MoPt2 (I4/mmm) by r²SCAN → density 17.69 g cm⁻³, average nearest-neighbour interatomic distance 2.733 Å, a 2.760 Å, unit cell dimension c 11.98 Å, mean bond length at the Pt site for 12-fold coordination 2.803 Å
PdAuSn8 (C222), 1 + 1 superlattice by r²SCAN → density 8.385 g cm⁻³, average nearest-neighbour interatomic distance 2.816 Å, a 6.499 Å, length of lattice vector b 11.69 Å, unit cell dimension c 6.533 Å, mean bond length at the Au site for 8-fold coordination 2.896 Å
trigonal KNaCu2TeSe (P3m1, trigonal), 1/1 superlattice by GGA-PBEsol → density 4.630 g cm⁻³, average nearest-neighbour interatomic distance 2.723 Å, a 4.258 Å, unit cell dimension c 9.040 Å, mean bond length at the Te site for 3-fold coordination 2.460 Å, mean bond length at the Se site for 3-fold coordination 2.459 Å
tetragonal IrIn2Sn2 (P4/nbm, tetragonal), 2/2 superlattice by GGA-PBEsol → density 9.436 g cm⁻³, average nearest-neighbour interatomic distance 2.725 Å, a 6.241 Å, unit cell dimension c 11.91 Å, mean bond length at the Sn site for 9-fold coordination 3.087 Å, mean bond length at the In site for 9-fold coordination 3.110 Å
monoclinic Hf2CoSb (P21/m, monoclinic) by r²SCAN → density 11.60 g cm⁻³, average nearest-neighbour interatomic distance 2.593 Å, a 5.609 Å, length of lattice vector b 3.735 Å, unit cell dimension c 7.683 Å, β (conventional cell) 107.0 °
tetragonal Mo2CoPt (I4/mmm, tetragonal) by GGA-PBEsol → density 13.47 g cm⁻³, average nearest-neighbour interatomic distance 2.638 Å, a 3.730 Å, unit cell dimension c 7.899 Å, mean bond length at the Mo site for 12-fold coordination 2.690 Å
hexagonal FeCoPt2Ni2 (P-6m2, hexagonal), 1/1 superlattice by GGA-PBEsol → density 13.96 g cm⁻³, average nearest-neighbour interatomic distance 2.423 Å, a 4.057 Å, unit cell dimension c 5.192 Å, mean bond length at the Co site for 11-fold coordination 2.570 Å, mean bond length at the Fe site for 11-fold coordination 2.573 Å
white tin (elemental tin) by r²SCAN → density 7.150 g cm⁻³, average nearest-neighbour interatomic distance 3.044 Å, mean bond length at the Sn site for 6-fold coordination 3.094 Å [expt.: density 7.3 g/cm³ (white tin (β, body-centred tetragonal))]
monoclinic ScInTeSe (Pc, monoclinic), 2/2 superlattice by GGA-PBEsol → density 5.691 g cm⁻³, average nearest-neighbour interatomic distance 2.856 Å, a 8.217 Å, length of lattice vector b 7.918 Å, unit cell dimension c 6.833 Å, β (conventional cell) 105.9 °
tetragonal Cd4Ag (I4/m, tetragonal) by r²SCAN → density 9.092 g cm⁻³, average nearest-neighbour interatomic distance 3.033 Å, mean bond length at the Cd site for 12-fold coordination 3.068 Å
cubic Pd2In3Ga (Pn-3m, cubic) by r²SCAN → density 8.320 g cm⁻³, average nearest-neighbour interatomic distance 2.729 Å, a 6.302 Å, mean bond length at the Pd site for 8-fold coordination 2.729 Å
monoclinic Sc3BiSbTe (P2/c, monoclinic), 2/2 superlattice by r²SCAN → density 6.299 g cm⁻³, average nearest-neighbour interatomic distance 2.926 Å, a 10.28 Å, length of lattice vector b 8.388 Å, unit cell dimension c 7.256 Å, β (conventional cell) 90.06 °
Mg2Au4AlGa (P-3m1), 1 + 1 superlattice by r²SCAN → density 10.80 g cm⁻³, average nearest-neighbour interatomic distance 2.698 Å, a 4.371 Å, unit cell dimension c 8.669 Å, mean bond length at the Ga site for 6-fold coordination 2.646 Å, mean bond length at the Al site for 6-fold coordination 2.632 Å
cubic Mo6MgCd (Pm-3, cubic), 1/1 superlattice by r²SCAN → density 9.216 g cm⁻³, average nearest-neighbour interatomic distance 2.520 Å, a 5.044 Å, mean bond length at the Mg site for 12-fold coordination 2.797 Å, mean bond length at the Cd site for 12-fold coordination 2.843 Å
orthorhombic NbVC2 (Pmmn, orthorhombic), 4/4 superlattice by r²SCAN → density 6.869 g cm⁻³, average nearest-neighbour interatomic distance 2.128 Å, a 3.055 Å, length of lattice vector b 4.361 Å, unit cell dimension c 12.19 Å, mean bond length at the Nb site for 6-fold coordination 2.205 Å
orthorhombic TaNbRu2Co2Pt2 (Pmmm, orthorhombic), 2/2 superlattice by r²SCAN → density 14.63 g cm⁻³, average nearest-neighbour interatomic distance 2.657 Å, a 3.744 Å, length of lattice vector b 3.771 Å, unit cell dimension c 15.83 Å, mean bond length at the Nb site for 12-fold coordination 2.705 Å
CrB-type YGe by r²SCAN → density 5.899 g cm⁻³, average nearest-neighbour interatomic distance 2.830 Å, a 4.280 Å, length of lattice vector b 10.73 Å, unit cell dimension c 3.960 Å, mean bond length at the Ge site for 9-fold coordination 2.962 Å [expt.: a = 4.262, b = 10.694, c = 3.941 Å (powder, diffraction, on the paper's own axes)]
hexagonal NiMoAs2 (P63/mmc, hexagonal) by r²SCAN → density 8.329 g cm⁻³, average nearest-neighbour interatomic distance 2.438 Å, a 3.485 Å, unit cell dimension c 11.54 Å, mean bond length at the Ni site for 6-fold coordination 2.397 Å
rhombohedral Ac2H2ClFI2 (R3m, rhombohedral), 2/2 superlattice by r2SCAN+D3(BJ) → density 6.170 g cm⁻³, average nearest-neighbour interatomic distance 2.765 Å, a 4.265 Å, unit cell dimension c 78.34 Å, mean bond length at the Cl site for 6-fold coordination 2.998 Å, mean bond length at the F site for 6-fold coordination 2.634 Å
orthorhombic CdPbAsP (I212121, orthorhombic), 1/1 superlattice by r²SCAN → density 6.200 g cm⁻³, average nearest-neighbour interatomic distance 2.615 Å, a 6.072 Å, length of lattice vector b 6.148 Å, unit cell dimension c 12.21 Å, mean bond length at the P site for 4-fold coordination 2.610 Å
Sn6TeSe (Pmmm), 1 + 1 superlattice by GGA-PBEsol → density 6.827 g cm⁻³, average nearest-neighbour interatomic distance 2.991 Å, a 4.291 Å, length of lattice vector b 6.125 Å, unit cell dimension c 8.504 Å, mean bond length at the Se site for 6-fold coordination 2.977 Å
AgO (C2/m) by r2SCAN+D3(BJ) → density 7.931 g cm⁻³, average nearest-neighbour interatomic distance 2.090 Å, length of lattice vector b 3.069 Å, β (conventional cell) 113.5 °, mean bond length at the Ag site for 2-fold coordination 2.111 Å [expt.: AgO (P21/c): density 7.5 g/cm³ (298 K)]
rhombohedral PdAu (R-3m, rhombohedral), 4/4 superlattice by r²SCAN → density 15.36 g cm⁻³, average nearest-neighbour interatomic distance 2.710 Å, a 4.528 Å, unit cell dimension c 22.17 Å, mean bond length at the Au site for 8-fold coordination 2.787 Å, mean bond length at the Pd site for 8-fold coordination 2.758 Å
monoclinic AuInGeSe2S2 (C2, monoclinic), 3/3 superlattice by GGA-PBEsol → density 6.084 g cm⁻³, average nearest-neighbour interatomic distance 2.375 Å, a 7.810 Å, length of lattice vector b 32.39 Å, unit cell dimension c 5.527 Å, β (conventional cell) 134.7 °
tetragonal CuHg2BSe2S2 (P-4, tetragonal), 2/2 superlattice by r²SCAN → density 6.925 g cm⁻³, average nearest-neighbour interatomic distance 2.196 Å, a 5.668 Å, unit cell dimension c 10.41 Å, mean nearest-neighbor distance dNN(S) 1.907 Å, mean nearest-neighbor distance dNN(Se) 2.117 Å
hexagonal YLu (P-6m2, hexagonal), 3/3 superlattice by r²SCAN → density 7.028 g cm⁻³, average nearest-neighbour interatomic distance 3.449 Å, a 3.590 Å, unit cell dimension c 16.76 Å, mean bond length at the Lu site for 12-fold coordination 3.505 Å, mean bond length at the Y site for 12-fold coordination 3.563 Å
monoclinic W4B3C3 (C2/m, monoclinic), 2/2 superlattice by r²SCAN → density 13.40 g cm⁻³, average nearest-neighbour interatomic distance 1.867 Å, a 20.02 Å, length of lattice vector b 2.957 Å, unit cell dimension c 6.746 Å, β (conventional cell) 93.77 °
tetragonal MoWIrCo (P4/mmm, tetragonal), 2/2 superlattice by r²SCAN → density 15.83 g cm⁻³, average nearest-neighbour interatomic distance 2.692 Å, a 3.807 Å, unit cell dimension c 15.37 Å, mean bond length at the Mo site for 12-fold coordination 2.701 Å, mean bond length at the W site for 12-fold coordination 2.699 Å
powellite (calcium molybdenum oxide) by r²SCAN → density 4.253 g cm⁻³, average nearest-neighbour interatomic distance 1.891 Å, a 5.236 Å, unit cell dimension c 11.39 Å, mean bond length at the Mo site for 4-fold coordination 1.780 Å [expt.: density 4.23 g/cm³ (powellite, specific gravity of mineral), a = 5.24, c = 11.46 Å (H0_4)]
trigonal Ga2B2P3Sb (P3m1, trigonal) by r²SCAN → density 4.390 g cm⁻³, average nearest-neighbour interatomic distance 2.132 Å, a 3.283 Å, unit cell dimension c 15.22 Å, mean bond length at the B site for 4-fold coordination 2.035 Å
monoclinic CaPbCu4O6 (P21/m, monoclinic), 2/2 superlattice by r²SCAN → density 6.276 g cm⁻³, average nearest-neighbour interatomic distance 1.938 Å, a 3.774 Å, length of lattice vector b 10.38 Å, unit cell dimension c 8.074 Å, β (conventional cell) 90.37 °
tetragonal WRh2Ni (I4/mmm, tetragonal) by r²SCAN → density 13.85 g cm⁻³, average nearest-neighbour interatomic distance 2.652 Å, a 3.823 Å, unit cell dimension c 7.353 Å, mean bond length at the Ni site for 12-fold coordination 2.669 Å